Calculations on LuBi2O4Cl (space group P4/mmm) (-1% (001) biaxial strain) with PET-OMat-S+D3(BJ) (machine-learned potential) yield a volume of 16.0 Å³/atom. Experimentally, unstrained LuBi2O4Cl (P4/mmm) has a volume of 16.18 Å³/atom (diffraction).
With PET-OMat-S (machine-learned potential), we obtain for Co2AgCu (space group P-6m2) a volume of 13.0 Å³/atom.